| Formula | Symmetry | System | Functional | Remark | Result | lab value |
|---|---|---|---|---|---|---|
| Mg2HgZnO4 | #38 | (010) surface plane, 12.0 Å thick layer | r2SCAN | - | surface energy σ 0.81 J m-2 | - |
| zinc blende SnGe | - | (110) surface plane, H-passivated thin film, t = 10.8 Å | PBE | - | electron affinity χ 3.91 eV | - |
| PtSSe | #11 | sheet, 1L | LDA | - | electron affinity χ 4.70 eV | - |
| MnGa4 | #229 | neutral gallium-on-manganese antisite defect (GaMn), Mn-rich case, periodic cell with 30 atoms | PBE | doubtful: it includes the strain energy of another functional's geometry | E_form 4.18 eV | - |
| SnSSe | #11 | - | PET-MAD-S 1.6+D3(BJ) (machine-learned potential) | - | heat of formation -0.51 eV per atom | - |
| anhydrite (CaSO4) | #63 | (001) surface plane, 3.5 Å thick layer | LDA | - | calculated bandgap 4.82 eV | - |
| SnPb2SeTe2 | #164 | (10-10) surface plane, 7.7 Å thick layer | PBEsol | - | calculated min. direct gap 0.682 eV | - |
| V4SnGe3H4 | #187 | - | PBE | - | average volume per atom 11.2 Å3/atom | - |
| In2TeSe | R3m | sheet, 2 layers | PBE+D3(BJ) | doubtful | valence band maximum below the vacuum level 5.07 eV | - |
| Sb2Te3 | Pnma | sheet, 1 layer | PBE+D3(BJ) | - | calculated bandgap 0.78 eV | bulk Sb2Te3 (rhombohedral, R-3m): band gap 0.3 eV |
| GaAlN2 | #156 | substitutional oxygen impurity at the nitrogen site (ON) (next to 3 Al and 1 Ga), 1 in every 18 substituted | PBEsol | - | substitution energy -0.31 eV | - |
| rock salt InAs | #225 | (001) surface plane, 11.5 Å thick layer | LDA | doubtful: it includes the strain energy of another functional's geometry | surface energy σ 0.46 J m-2 | InAs (F-43m): surface energy 0.43 J/m² (single crystal, (110) face, indentation) |
| SnPb3TeSe3 | Cm | - | PBE | - | a-axis lattice constant 9.020 Å; cell parameter along the b axis 8.907 Å; lattice constant c 6.269 Å | - |
| Cu2ZnSnSe4 | I-42m | Bi substituting for Sn, 1 in 4 | PET-OMat-S (machine-learned potential) | - | substitution energy 0.80 eV | - |
| BiSbSeTe2 | #12 | - | r²SCAN+D3(BJ) | - | average electron effective mass 0.10 m_0 | - |
| L10 NiFe | #123 | (101) surface plane, 6.2 Å thick layer | LDA | - | total magnetic moment per atom 1.68 Bohr magnetons per atom | - |
| cubic perovskite CaRbF3 | - | - | PBE | - | static εr 16.1 | - |
| HfZrN2 | #12 | - | LAK | doubtful: it includes the strain energy of another functional's geometry | heat of formation -1.82 eV per atom | - |
| NbW2MoS8 | P-6m2 | neutral S vacancy (site 3 of 4), 36-atom cell, from the pure elements | PBE+D3(BJ) | - | E_form 3.54 eV | - |
| W4MoS10 | #8 | sheet, 2 layers thick | vdW-DF2 | doubtful | electron affinity χ 4.30 eV | - |
| CaEu | #187 | - | PBE | - | calculated bandgap 0.00 eV | - |
| SnGeO4 | Cmmm | (010) surface, 13.1 Å film | PBE0@PBE | - | valence band maximum below the vacuum level 9.19 eV | - |
| Hf2TiVO8 | #6 | substitutional phosphorus impurity at the oxygen site (P_O) (site 3 of 8), 1 in every 16 substituted | r2SCAN | doubtful | calculated largest Eg near the Fermi energy 0.626 eV | - |
| TiCuAl3 | #156 | - | PBE | - | electronic density of states near the Fermi level (within about 0.2 eV) 0.604 states/eV per atom | - |
| HfGeZrTiO8 | #5 | neutral copper in an interstitial position (Cu_i), vs. pure elements, 24 atoms/cell | r2SCAN | - | E_form 4.75 eV | - |
| TiSn3S4Te3Se | #8 | - | HSEsol | - | calculated bandgap 0.00 eV | - |
| β-GaAlO3 | #12 | substitutional nitrogen impurity at the oxygen site (NO) (next to 3 Al and 1 Ga), 5.56% N doping | PBE | - | calculated largest Eg near the Fermi energy 2.255 eV; calculated HOMO-LUMO gap 0.506 eV | GaAlO3 (alloy, R-3c): band gap 6.45 eV (film, XPS energy-loss onset) |
| YSc2GaAlN5 | #8 | - | PBE | doubtful: it includes the strain energy of another functional's geometry | ΔE_mix vs. Cm Y3GaAlN5 and Cm Sc3GaAlN5 26.98 meV/atom | - |
| bcc Mo | - | neutral nitrogen in an interstitial position (N_i), 32-atom supercell | vdW-DF-cx | - | electronic density of states near the Fermi level (within about 0.4 eV) 0.693 states/eV per atom | - |
| Ge9Sn | #160 | neutral germanium vacancy (VGe) (site 4 of 9), Sn-rich case, periodic cell with 30 atoms | PET-OMAD-S (machine-learned potential) | - | E_form 2.29 eV | - |
| wurtzite MgO | #186 | - | PBEsol | - | a-axis lattice constant 3.301 Å; lattice constant c 5.014 Å; crystallographic density Dx 2.829 g/cm^3; mean distance to the closest neighbouring atom 1.974 Å; shortest interatomic distance 1.974 Å | MgO (periclase, Fm-3m): density 3.58 g/cm³ (298 K) |
| TaTiZnSi | #69 | - | AM05 | - | average volume per atom 14.7 Å3/atom | - |